Simulation summary

With DFT (PBEsol), we obtain for rhombohedral LaYB<sub>6</sub>C<sub>6</sub> (R3m) an a of 6.132 Å, a unit-cell edge length c of 12.47 Å, a density ρ of 4.476 g/cm^3 and a mean NN distance of 1.665 Å.
Calculations on hexagonal BaAlBO<sub>3</sub>F<sub>2</sub> (P-62c) ((0001) in-plane biaxial strain of -1.5%) with DFT (PBEsol) yield an a of 4.805 Å, a unit-cell edge length c of 9.464 Å, a density ρ of 4.582 g/cm^3, a mean NN distance of 1.727 Å, a distance from oxygen to the closest atom in its first coordination shell of 1.373 Å and a longest O–neighbour distance in the first coordination sphere of 1.373 Å. When unstrained BaAlBO3F2 (P-62c) is measured, a = 4.888, c = 9.403 Å (single crystal, 296 K, single-crystal X-ray diffraction).
Calculations on trigonal Ti<sub>2</sub>CrCN<sub>2</sub> (P-3m1) ((11-20) in-plane biaxial strain of -2.25%) with DFT (PBEsol) yield an a of 2.949 Å, a unit-cell edge length c of 6.973 Å, a density ρ of 5.832 g/cm^3, a mean NN distance of 2.037 Å, a distance from nitrogen to the closest atom in its first coordination shell of 2.006 Å and a longest N–neighbour distance in the first coordination sphere of 2.103 Å.
With r²SCAN+D3(BJ), we obtain for orthorhombic AlB<sub>3</sub>N<sub>4</sub> (Imm2) (4.5 GPa) an a of 2.610 Å, a length of lattice vector b of 25.09 Å, a unit-cell edge length c of 4.465 Å, a density ρ of 2.623 g/cm^3, a mean NN distance of 1.490 Å and a distance from boron to the closest atom in its first coordination shell of 1.393 Å.
Calculations on rhombohedral Mg<sub>2</sub>AsI (R3m) (2 GPa) with DFT (PBE) yield an a of 4.394 Å, a unit-cell edge length c of 21.68 Å, a density ρ of 3.442 g/cm^3, a mean NN distance of 2.596 Å and an average of the 4 shortest interatomic distances from the I site of 2.993 Å.
Calculations on BiFeO3 (P4mm) (at 2 GPa) with rev-vdW-DF2 yield an a of 3.703 Å, a unit-cell edge length c of 4.670 Å, a density ρ of 8.111 g/cm^3, a mean NN distance of 1.991 Å, a distance from oxygen to the closest atom in its first coordination shell of 1.856 Å and a longest O–neighbour distance in the first coordination sphere of 1.955 Å. When BiFeO3 (R3c) at ambient pressure is measured, the density is 8.37 g/cm³.
Calculations on monoclinic MnSb2S4 (C2/m) (-0.75% biaxial strain in the (001) plane) with r²SCAN+rVV10 yield an a of 12.47 Å, a length of lattice vector b of 3.773 Å, a unit-cell edge length c of 15.17 Å, a density ρ of 4.335 g/cm^3, a mean NN distance of 2.514 Å and a distance from manganese to the closest atom in its first coordination shell of 2.501 Å. Measurements on MnSb2S4 (C2/m) find a = 12.747, b = 3.799, c = 15.106 Å (single crystal, single-crystal X-ray diffraction, on the paper's own axes). Measurements on unstrained MnSb2S4 (Pnma) find a density of 4.512 g/cm³ (single crystal, 295 K, X-ray density, single-crystal X-ray diffraction).
Calculations on tetragonal NbP (niobium phosphide) (I4<sub>1</sub>md) with DFT-LDA yield an a of 3.303 Å, a unit-cell edge length c of 11.23 Å, a density ρ of 6.716 g/cm^3 and a mean NN distance of 2.506 Å. Experimentally, NbP (I41md) has a = 3.335, c = 11.379 Å (non-centrosymmetric tetragonal, 300 K, powder XRD) and a density of 6.504 g/cm³ (X-ray).
Calculations on an isolated sheet of TiSnTaS<sub>6</sub> with r2SCAN meta-GGA yield an a of 6.221 Å, a mean NN distance of 2.426 Å and a thickness t measured between outermost atomic centres of 2.814 Å.
Calculations on hexagonal MoReSe<sub>4</sub> (P-6m2) with PBE+D3(BJ) yield an a of 3.264 Å, a unit-cell edge length c of 12.63 Å, a density ρ of 8.522 g/cm^3 and a mean NN distance of 2.527 Å.
Calculations on Fe3Pt2Ni3 (Pmmm) (+0.5% biaxial strain in the (010) plane) with DFT (PBEsol) yield an a of 3.651 Å, a length of lattice vector b of 3.645 Å, a unit-cell edge length c of 7.266 Å, a density ρ of 12.60 g/cm^3, a mean NN distance of 2.570 Å and a distance from platinum to the closest atom in its first coordination shell of 2.567 Å.
Calculations on trigonal Ge<sub>3</sub>Ta<sub>5</sub>C<sub>5</sub>Sn<sub>3</sub> (P3m1) with rev-vdW-DF2 yield an a of 3.332 Å, a unit-cell edge length c of 29.58 Å, a density ρ of 8.984 g/cm^3, a mean NN distance of 2.231 Å, a distance from tantalum to the closest atom in its first coordination shell of 2.042 Å and a longest Ta–neighbour distance in the first coordination sphere of 2.756 Å.
With DFT (PBE), we obtain for B2 MgAg an a of 3.334 Å, a density ρ of 5.924 g/cm^3 and a mean NN distance of 2.887 Å. Experimentally, MgAg (Pm-3m) has a = 3.31 Å (β', powder, 295 K, slightly Ag-rich, 17.34 wt% Mg, X-ray diffraction) and a density of 6.07 g/cm³ (beta', single crystal, 200 K).
With DFT (PBE), we obtain for tetragonal Ti<sub>2</sub>Ni<sub>2</sub>In (P4<sub>2</sub>/mnm) an a of 6.932 Å and a unit-cell edge length c of 6.245 Å. Experiment gives Ti2Ni2In (P42/mnm) a = 6.943, c = 6.232 Å (powder, X-ray diffraction).
With DFT (PBEsol), we obtain for tetragonal Ba<sub>2</sub>NbTiO<sub>6</sub> (P4/mmm) ((110) in-plane biaxial strain of -1%) an a of 4.032 Å, a unit-cell edge length c of 7.986 Å, a density ρ of 6.543 g/cm^3, a mean NN distance of 2.161 Å, a distance from titanium to the closest atom in its first coordination shell of 1.992 Å and a longest Ti–neighbour distance in the first coordination sphere of 2.016 Å.
With PBE+U, we obtain for Gd3Pd4Si4 (Immm) an a of 4.183 Å, a length of lattice vector b of 6.996 Å and a unit-cell edge length c of 13.84 Å.
With DFT (PBEsol), we obtain for HfSiO4 (P-4m2) (at 5 GPa) an a of 3.298 Å, a unit-cell edge length c of 5.284 Å, a density ρ of 7.816 g/cm^3, a mean NN distance of 1.875 Å and an average of the 4 shortest interatomic distances from the Si site of 1.817 Å. Experiment gives HfSiO4 (hafnon, I41/amd) at ambient pressure a density of 6.976 g/cm³ (X-ray).
With r2SCAN meta-GGA, we obtain for cubic Cu<sub>4</sub>SnN<sub>4</sub> (P-43m) an a of 4.750 Å, a density ρ of 6.646 g/cm^3 and a mean NN distance of 2.032 Å.
With DFT (PBE), we obtain for TiSiC2 (R3m) (-2% uniaxial strain along [0001]) an a of 3.206 Å, a unit-cell edge length c of 15.79 Å, a density ρ of 3.543 g/cm^3, a mean NN distance of 1.928 Å, a distance from silicon to the closest atom in its first coordination shell of 1.888 Å and a longest Si–neighbour distance in the first coordination sphere of 1.935 Å.
With DFT (PBEsol), we obtain for rhombohedral Ta<sub>2</sub>CS (R-3m) ((10-10) in-plane biaxial strain of -2.4%) an a of 3.264 Å, a unit-cell edge length c of 17.43 Å, a density ρ of 12.88 g/cm^3, a mean NN distance of 2.258 Å, a distance from carbon to the closest atom in its first coordination shell of 2.145 Å and a longest C–neighbour distance in the first coordination sphere of 2.179 Å.
Calculations on cubic KCdF3 (Pm-3m) with DFT (PBEsol) yield an a of 4.397 Å, a density ρ of 4.073 g/cm^3 and a mean NN distance of 2.381 Å.
Calculations on SnSiC2 (P63mc) (-0.8% biaxial strain in the (0001) plane) with DFT (PBE) yield an a of 3.315 Å, a unit-cell edge length c of 11.07 Å, a density ρ of 5.385 g/cm^3, a mean NN distance of 1.959 Å, a distance from silicon to the closest atom in its first coordination shell of 1.865 Å and a longest Si–neighbour distance in the first coordination sphere of 2.000 Å.
Calculations on Ga2SeS (P3m1) (-1% uniaxial strain along [1-100]) with PBE+D3(BJ) yield an a of 3.669 Å, a unit-cell edge length c of 15.66 Å, a density ρ of 4.528 g/cm^3, a mean NN distance of 2.412 Å, a distance from sulfur to the closest atom in its first coordination shell of 2.373 Å and a longest S–neighbour distance in the first coordination sphere of 2.381 Å.
With DFT (PBEsol), we obtain for trigonal ordered Cd<sub>0.5</sub>Zn<sub>0.5</sub>S<sub>0.5</sub>Se<sub>0.5</sub> (P3m1) (ε_[0001] = -2.4%, uniaxial) an a of 4.047 Å, a unit-cell edge length c of 6.567 Å, a density ρ of 5.148 g/cm^3, a mean NN distance of 2.433 Å, a distance from cadmium to the closest atom in its first coordination shell of 2.492 Å and a longest Cd–neighbour distance in the first coordination sphere of 2.568 Å.